Simulation summary

Formula & Space group & System & Functional & Remark & Result & expt. \\
\hline
Al$_3$As$_2$Sb & I$\bar{4}$m2 & - & PBE & - & mean atomic volume 26.0 Å3/atom & - \\
Na$_2$MgCl$_4$(100) surface & Pbam & 10.3 Å slab & PBEsol+D3 & - & valence band maximum below the vacuum level 6.49 eV & - \\
HfSSe & P3m1 & sheet, 2 ML & LDA & - & calculated lowest direct band-gap energy E$_{dir}$ 1.603 eV & - \\
CuPt-ordered In$_{0.5}$Ga$_{0.5}$As & - & - & LDA & - & calculated energy of the lowest unoccupied state relative to the highest occupied state 0.000 eV & - \\
Y$_2$Sc$_2$InN$_5$ & C2/m & - & PET-MAD-S 1.6+D3(BJ) (machine-learned potential) & - & mean atomic volume 12.8 Å3/atom & - \\
AgCu & - & (001) film, slab thickness of about 9 Å & r2SCAN & - & work function φ 4.42 eV & - \\
LiTa$_2$S$_4$ & - & neutral tantalum monovacancy (VTa) in a sheet, 28-atom supercell, referenced to the pure elements & PET-MAD-S 1.6 (machine-learned potential) & - & formation enthalpy 4.94 eV & - \\
Ga2Al2AsP3 & Pm & - & PBEsol+D3 & doubtful: it includes the strain energy of another functional's geometry & ΔH$_{mix}$ relative to GaAlAs$_2$ (Pmn21) and GaAlP$_2$ (Pmn21) 2.496 meV atom⁻¹ & - \\
WZ InP(10$\bar{1}$0) surface & - & 14.2 Å slab & PBE & - & electron affinity χ 3.83 eV & InP (zincblende, F-43m): electron affinity = 4.35 eV (300 K) \\
Zr$_2$NiZnAl$_2$(010) surface & C2/m & 7.6 Å slab & PBEsol & - & work function φ 4.07 eV & - \\
ordered Ga$_{0.5}$Al$_{0.5}$N & Pmc2$_1$ & neutral gallium monovacancy (VGa), 32-site supercell & PBE & - & net spin magnetization integrated over the cell 3 Bohr magnetons; max. atomic spin moment m$_s$ 0.431 Bohr magnetons & - \\
Ga$_3$As$_2$Bi(100) surface & I$\bar{4}$m2 & 8.5 Å slab & PBEsol+D3(BJ) & - & valence band maximum below the vacuum level 4.24 eV & - \\
RhPt(101) surface & P4/mmm & 20.3 Å slab & r²SCAN+SOC & - & calculated electronic band gap 0.00 eV & - \\
Na$_3$VO$_4$(100) surface & I$\bar{4}$2m & 12.5 Å slab & PBE & doubtful: it includes the strain energy of another functional's geometry & surface energy per unit area 0.78 J/m2 & - \\
zinc-blende InN & - & silicon atom occupying an indium lattice site (SiIn), 1/16 substitution & PBEsol & - & a 4.931 Å; ⟨d⟩ from the doped site to its 4 NNs 1.799 Å; relative change in volume per atom -2.821 % & - \\
AgCuIn$_4$(100) surface & I422 & 6.9 Å slab & PBE+D3(BJ) & - & work function φ 3.97 eV & - \\
Y$_2$Sc$_2$AlN$_5$ & R3m & - & PET-OMat-S (machine-learned potential) & - & isotropic shear modulus μ (Hill approximation) 110.0 GPa; Hill-averaged Young's modulus 274.0 GPa; elastic constant C$_{11}$ 332.9 GPa; elastic constant C$_{12}$ 120.5 GPa; elastic constant C$_{13}$ 81.93 GPa; elastic constant C$_{33}$ 380.2 GPa & - \\
Cs$_2$NF(100) surface & Imm2 & 5.6 Å slab & PBEsol & - & mean distance to the closest neighbouring atom 2.475 Å; extent of the slab's atomic coordinates along the surface normal 3.823 Å; smallest interatomic separation 1.144 Å & - \\
ordered MoTe$_{0.5}$S$_{1.5}$ & Cm & sheet, 2 ML & PBE+D3(BJ) & - & mean distance to the closest neighbouring atom 2.450 Å; vertical height h between the lowest and highest atoms 9.882 Å; average layer-to-layer distance 6.380 Å & - \\
MoGeSi(100) surface & I4mm & 6.6 Å slab & PBE & - & calculated electronic band gap 0.00 eV & - \\
Hf$_6$NiSb$_2$ & P31m & - & PBEsol & - & electronic density of states near the Fermi level (within about 0.4 eV) 0.645 states/eV per atom & - \\
CaZn$_2$P$_2$(11$\bar{2}$0) surface & P$\bar{3}$m1 & 8.0 Å slab & WC & - & valence band maximum below the vacuum level 4.20 eV & CaZn2P2 (P-3m1): ionisation energy = 5 eV (powder, photoelectron yield spectroscopy) \\
AlB$_3$P$_2$As$_2$ & R3m & neutral aluminum monovacancy (VAl), 32-atom supercell, referenced to the pure elements & PET-OMat-S (machine-learned potential) & - & formation enthalpy 1.69 eV & - \\
CuHfTiSb3 & Pmm2 & - & LDA & - & electronic density of states near the Fermi level (within about 0.4 eV) 0.616 states/eV per atom & - \\
SrZrO$_3$(100) surface & Pnma & 8.7 Å slab & WC & doubtful: it includes the strain energy of another functional's geometry & surface energy per unit area 1.23 J/m2 & - \\
zinc-blende CdTe & F$\bar{4}$3m & - & bond-order (force field) & - & K$_0$ 37 GPa & bulk modulus = 42.4 GPa (cubic, 298 K) \\
GaAl$_4$P$_4$As(11$\bar{2}$0) surface & R3m & 5.8 Å slab & AM05 & - & valence band maximum below the vacuum level 5.27 eV & - \\
PtCu$_4$ & R$\bar{3}$m & - & revPBE & - & electronic density of states near the Fermi level (within about 0.2 eV) 0.326 states/eV per atom & - \\
NbMo$_3$S$_3$Se$_2$Te$_3$ & Pm & - & PBE+D3(BJ) & - & average distance from Mo to its 6 nearest neighbors 2.543 Å; average distance from Nb to its 6 nearest neighbors 2.666 Å & - \\
rock-salt CsCl & Fm-3m & (001) surface, 7.1 Å film & rVV10 & - & calculated electronic band gap 4.40 eV & bulk CsCl (Pm-3m): band gap = 8.2 eV \\
Sr$_2$FeCoO$_6$ & Fm$\bar{3}$m & neutral antisite cobalt on the iron sublattice (CoFe), 40-site supercell & LDA & - & electronic density of states near the Fermi level (within about 0.4 eV) 0.445 states/eV per atom; spin polarization near the Fermi level -59.41 %; net spin magnetization integrated over the cell 22.32 Bohr magnetons; max. atomic spin moment m$_s$ 2.442 Bohr magnetons & - \\
3C-SiC & F-43m & (110) surface, 4.6 Å film, hydrogen-capped & PBE+D3(BJ) & doubtful: it includes the strain energy of another functional's geometry & E$_{surf}$ with the bulk solid and H$_2$ molecules as reference states 0.172 J/m2 & - \\